Simulation summary

- chalcopyrite AgAlSe2, 1.5 GPa: LDA computed minimum vertical band gap 0.929 eV [expt.: AgAlSe2 (chalcopyrite, I-42d) at ambient pressure: band gap = 2.55 eV]
- A15 GeNb3, (110)-plane biaxial strain: -2%: r2SCAN mean atomic volume 16.7 Å^3/atom [expt.: unstrained GeNb3 (Pm-3n): volume = 17.25 Å³/atom (diffraction)]
- GaO6Sc3 [R3], (11-20)-plane biaxial strain: -3%: PBEsol0 computed VBM–CBM gap 6.79 eV
- InTe, 2D form: HSE06@PBE electron affinity χ 3.51 eV
- ordered Ge0.25Si0.75 [P-4m2], -4.5% biaxial strain parallel to (001), zero out-of-plane strain: PBE (remark: without LO-TO splitting) ω_max(Γ) 523 cm⁻¹ [expt.: Ge0.25Si0.75 (diamond-type random alloy, Fd-3m): highest zone-centre phonon = 502 cm⁻¹ (film, 300 K, Raman scattering)]
- Ag5CuSn2 [Pm], -1% uniaxial strain along [001]: LDA longest Cu–neighbour distance in the first coordination sphere 2.957 angstrom, average lateral strain 0.441 %
- ordered Mg0.5Cd0.5S [P3m1], uniaxially strained by -1% along [11-20]: PBEsol computed VBM–CBM gap 1.87 eV
- AuTlAsCl [P3m1]: rev-vdW-DF2 ρ 6.785 g/cm³, average nearest-neighbor distance 2.683 angstrom, lattice parameter a 4.295 angstrom, c-axis lattice parameter 7.841 angstrom, mean distance between the thallium site and the 4 closest atoms 2.919 angstrom
- La3LuO6 [R-3]: PBE (remark: doubtful) directionally averaged hole effective mass (harmonic mean) 2.304 m0
- Hf2KLaSe6 [P4/mmm]: WC (remark: doubtful: it includes the strain energy of another functional's geometry) E_form -1.42 eV atom⁻¹
- Zr2FeB2 [P4/mbm], +1.2% shear strain between [001] and [100]: PBE average nearest-neighbor distance 2.218 angstrom, shortest Zr–X distance (X in the first shell) 2.487 angstrom, longest Zr–neighbour distance in the first coordination sphere 2.517 angstrom
- hcp Cu [P63/mmc]: PBEsol lattice parameter a 2.524 angstrom, c-axis lattice parameter 4.120 angstrom, ρ 9.284 g/cm³, average nearest-neighbor distance 2.523 angstrom, shortest Cu–X distance (X in the first shell) 2.523 angstrom, longest Cu–neighbour distance in the first coordination sphere 2.524 angstrom [expt.: Cu (fcc, Fm-3m): density = 8.95 g/cm³ (293 K)]